Simulation summary

crystal	symmetry	system	experiment	functional	remark	result
Sr3ZrTi2O9	Cmmm	at 6 GPa	-	HSE06	-	calculated smallest valence-to-conduction band gap at the same k-point 4.049 eV
Sc$_{4}$IrNi$_{2}$Zn	R$\bar{3}$m, no. 166	-	-	r2SCAN	-	heat of formation -0.65 eV per atom
monoclinic NiCo$_{2}$Se$_{4}$	C2/m, no. 12	-	-	r2SCAN	-	atomic volume 16.4 A^3/atom
ordered MnS$_{0.5}$Se$_{0.5}$	I4$_{1}$/amd, no. 141	-	-	r2SCAN	not the ground state	atomic volume 19.2 A^3/atom
pyrite-type tin(IV) oxide	-	applied [110]–[001] shear of +2.25%	-	r2SCAN	doubtful	directionally averaged hole effective mass (harmonic mean) 2.212 m_0
Cu$_{5}$Fe	Cmmm, no. 65	-	-	LDA	-	density of states N(E) averaged over approximately E$_{F}$ ± 0.2 eV 0.832 states/eV per atom; spin polarization around the Fermi energy -67.16 %; largest local spin magnetic moment μ$_{spin}$ 2.617 μ_B
Cs2LiYI6	Fm-3m	+2% uniaxial strain along [110]	-	HSE06	-	calculated band-gap energy 4.05 eV
Si5Ge4Sn	Imm2	at 2 GPa	-	GAM	-	calculated band-gap energy 0.17 eV
SrAlBi$_{2}$	P4/mmm, no. 123	-	-	HSE06	-	incompressibility 42 GPa
FeGe$_{2}$ (iron digermanide)	I4/mcm, no. 140	applied [110]–[001] shear of +1.5%	unstrained FeGe2 (I4/mcm): ordered moment 1 μB (for Fe, 4.2 K, approximate)	BEEF-vdW	-	density of states N(E) averaged over approximately E$_{F}$ ± 0.2 eV 0.461 states/eV per atom; spin polarization around the Fermi energy -17.14 %; largest local spin magnetic moment μ$_{spin}$ 1.282 μ_B
Pb$_{3}$Si$_{5}$C$_{6}$Ge$_{2}$	P3m1, no. 156	-	-	r2SCAN-L	-	density of states N(E) averaged over approximately E$_{F}$ ± 0.4 eV 0.229 states/eV per atom
SrRuS$_{3}$	Pnma, no. 62	-	-	r2SCAN	doubtful	lowest optical phonon frequency at Γ (imaginary shown as negative) -114.2 cm^-1
Ga$_{2}$Bi$_{2}$Se$_{5}$	P$\bar{3}$m1, no. 164	-	-	LAK	-	density of states N(E) averaged over approximately E$_{F}$ ± 0.2 eV 0.163 states/eV per atom
NiCu4Ag2In2	C2/m	-	-	SOGGA	-	calculated band-gap energy 0.00 eV
Zr$_{6}$WSb$_{2}$	P$\bar{6}$2m, no. 189	-	-	r2SCAN	-	density of states N(E) averaged over approximately E$_{F}$ ± 0.2 eV 0.739 states/eV per atom; Hill shear modulus 40.53 GPa; E$_{VRH}$ 108.9 GPa; stiffness matrix element C11 163.9 GPa; stiffness matrix element C12 120.4 GPa; stiffness matrix element C13 82.39 GPa
Sr$_{4}$Hf$_{3}$RuO$_{12}$	P4/mmm, no. 123	-	-	PBEsol	doubtful	heat of formation -3.07 eV per atom
HfSiSe (hafnium silicon selenide)	P4/nmm, no. 129	+2% equibiaxial strain in (100)	-	LDA	without LO-TO splitting	ω$_{max}$(Γ) 329 cm^-1
CoCl3	R-3	-	-	r2SCAN+rVV10	-	ρ$_{calc}$ 3.466 g/cm3; average nearest-neighbour interatomic distance 2.236 Å; cell parameter a 5.713 Å; unit cell dimension c 16.80 Å; shortest Co nearest-neighbor distance 2.236 Å
TiCo$_{2}$P$_{2}$	I4/mmm, no. 139	-	-	PBEsol+DMFT	-	calculated band-gap energy 0.00 eV
MnPd2Sn	Fm-3m	-	volume 16.25 Å³/atom (diffraction)	r2SCAN	-	atomic volume 16.4 A^3/atom
ordered In$_{0.75}$Ga$_{0.25}$As	I4/mmm, no. 139	-	-	PBEsol	-	atomic volume 21.7 A^3/atom
tetragonal InTe	I4/mcm	-	InTe (Fm-3m): volume 29.22 Å³/atom (diffraction)	HSE06	-	atomic volume 33.0 A^3/atom
Rh5Pt	P4/mmm	-	-	PBEsol	-	density of states N(E) averaged over approximately E$_{F}$ ± 0.4 eV 1.429 states/eV per atom
Ti$_{2}$Pt$_{2}$InSb	I$\bar{4}$2d, no. 122	(001)-plane biaxial strain: +2.4%, cell clamped out of plane	-	PBEsol	doubtful	effective mass of electrons 0.75 m_0
LiHg2TlTe4	P1	-	-	PET-OMAD-S (machine-learned potential)	-	incompressibility 29 GPa
NbW$_{3}$Se$_{6}$Te$_{2}$	P$\bar{6}$m2, no. 187	uniaxially strained by -1.6% along [1$\bar{1}$00]	-	PBEsol+DMFT	-	highest long-lived on-site d-electron moment in the paramagnetic (PM) phase 0.247 μ_B; max. d-shell μ$_{inst}$ 1.755 μ_B; ratio of the quasiparticle effective mass to the band mass 1.128
In$_{2}$BPAs$_{2}$	Pm, no. 6	-	-	LDA	doubtful: it includes the strain energy of another functional's geometry	heat of formation 0.08 eV per atom
ScPtPd2	P4/mmm	-	-	HSE06	-	heat of formation -1.10 eV per atom
B$_{4}$P$_{3}$As	I$\bar{4}$2m, no. 121	-	-	EV93	-	calculated smallest valence-to-conduction band gap at the same k-point 1.474 eV
Ta$_{5}$Cr$_{4}$	I4/mmm, no. 139	-2% equibiaxial strain in (110)	-	r2SCAN	-	atomic volume 14.8 A^3/atom
Mn2AlZn	P4/mmm	-	-	LDA	-	calculated band-gap energy 0.00 eV
As2Te5	C2/m	-1% biaxial strain in the (100) plane	-	SOGGA	-	density of states N(E) averaged over approximately E$_{F}$ ± 0.2 eV 0.107 states/eV per atom